Simulation summary

Crystal	Space group	System	experiment	Theory	Remark	Calculated band gap [eV]
Pb3ZrTi2O9	Pm	-	-	TPSS	-	2.2
ordered Zr0.8Hf0.2O2	Immm	-	-	PBE0+D3(BJ)-ATM	-	5.8
In2PBr	P-6m2	in the In2PCl lattice	-	DFT-PBEsol	-	0.2
ordered W0.5Mo0.5SSe	P3m1	uniaxial ε_[11-20] = +2%, ε_⊥ = 0	W0.5Mo0.5SSe (alloy, P63/mmc): optical gap 1.74 eV (nanostructure, UV-Vis absorbance)	PBE+D3(BJ)	-	0.7
AlInN2	P3m1	-	Al0.5In0.5N (alloy, wurtzite, P63mc): optical gap 2.56 eV (film, sputtered on sapphire, degenerate n-type 10^20-10^21 cm-3, Burstein-Moss shifted)	RPBE	-	0.8
TiWCr2C2	P4mm	under uniaxial strain of +1.5% in the [110] direction	-	DFT (LDA)	-	0.0
ZrGeSiO6	P2	on the lattice of TiGeSiO6	-	DFT-HSE06	-	6.5
ZnSnPAs	I212121	-	-	DFT-PBE	-	0.2
CdAl2O4	I-4	at 4 GPa	-	HSE06@PBE	-	4.5
WMo2S6	Cm	(001)-plane biaxial strain: +3%, cell clamped out of plane	-	PBE0@PBE	-	1.6
zinc-blende gallium nitride	-	-	band gap 3.28 eV (zincblende, 0 K)	DFT-HSE06	-	3.0
PtPd3Ge2Si2	Pm	+2.25% shear strain between [010] and [001]	-	revTPSS	-	0.0
TaCoMo	P3m1	-	-	AM05	-	0.0
MoSSe	P63mc	-	MoSSe (P3m1): optical gap 1.68 eV (film, 1 layer, photoluminescence)	GW (G0W0@LDA)	doubtful	1.0
PbSnP2	R3m	(0001)-plane biaxial strain: +4.5%, cell clamped out of plane	-	PBE+D3(BJ)	doubtful: the gap is so narrow that the bands may be crossed or inverted	0.1
PdAuBi8	C222	-3% biaxial strain in the (100) plane, other dimensions held	-	DFT-r2SCAN	-	0.0